DFT results

## cesium metatantalate (CsTaO3) [Pm-3m]
PBEsol0 results
calculated band gap: 3.69 eV

## gold antimonide AuSb [P6_3/mmc]
r2SCAN meta-GGA results
calculated band gap: 0.00 eV

## cesium iodide CsI2 [C2/m], +4.5% shear strain between [010] and [100]
HSE06 hybrid DFT results
calculated band gap: 2.62 eV

## potassium bismuth niobium oxide KBi2NbO6 [C2/m]
HSE06 hybrid DFT results
calculated band gap: 4.13 eV

## AlBN2 [Pmc21], -0.5% biaxial strain in the (001) plane
GLLB-SC results
calculated band gap: 6.89 eV

## mercury arsenide HgAs2 [P-3m1]
HSE06 hybrid DFT results
calculated band gap: 0.00 eV

## ScNbV4 intermetallic [F-43m]
WC results
calculated band gap: 0.00 eV

## ordered Ba0.25Ca0.75O [Cmmm]
DFT (PBEsol) results
calculated band gap: 2.65 eV

## NbVC [P4/nmm]
r2SCAN meta-GGA results
calculated band gap: 0.00 eV

## Zr4Ta4CuAu3 intermetallic [I4mm]
HSE06 hybrid DFT results
calculated band gap: 0.00 eV

## tetragonal silver gallium disulfide
B1WC results
calculated band gap: 2.10 eV
lab value: band gap 2.63 eV (chalcopyrite, direct)

## CaC2N2SeS [P-1]
BLYP results
calculated band gap: 3.19 eV

## CsCl-type MnPd, +1.2% biaxial strain in the (001) plane
SCAN results
remark: not the ground state
calculated band gap: 0.00 eV
lab value: unstrained MnPd (P4/mmm): band gap 0 eV (metallic, no gap)

## tantalum silicide TaSi [Pnma]
LDA (VWN) results
calculated band gap: 0.00 eV

## chalcopyrite silver indium disulfide
SCAN0 results
calculated band gap: 2.43 eV
lab value: band gap 1.86 eV (300 K, polarized electroreflectance)

## Ru2Si [Fm-3m]
MS1 results
calculated band gap: 0.00 eV

## strontium calcium telluride SrCa2Te3 [P-3m1]
DSH results
calculated band gap: 2.70 eV

## CsRbPb2STe2 [Cm], +5.4% shear strain between [001] and [010]
LAK results
calculated band gap: 1.17 eV

## Ga2AlP2As [Imm2], +3% biaxial strain in the (010) plane
HSE06 hybrid DFT results
calculated band gap: 1.98 eV

## TiIrAgAl6 [P4mm]
HISS results
calculated band gap: 0.00 eV

## CdPb3Te4 [Pmm2]
HSE06 hybrid DFT results
calculated band gap: 0.54 eV

## calcium zinc arsenide CaZn2As2 [P-3m1], -2% biaxial strain in the (0001) plane
DFT-LDA results
calculated band gap: 0.61 eV

## Ga2S2Te [I4_1md], +1.5% biaxial strain in the (110) plane
r2SCAN50 results
calculated band gap: 5.39 eV

## ordered Sr0.5Ca0.5Br2 [Cmmm], on the lattice of SrCaCl4
DFT (PBEsol) results
calculated band gap: 4.45 eV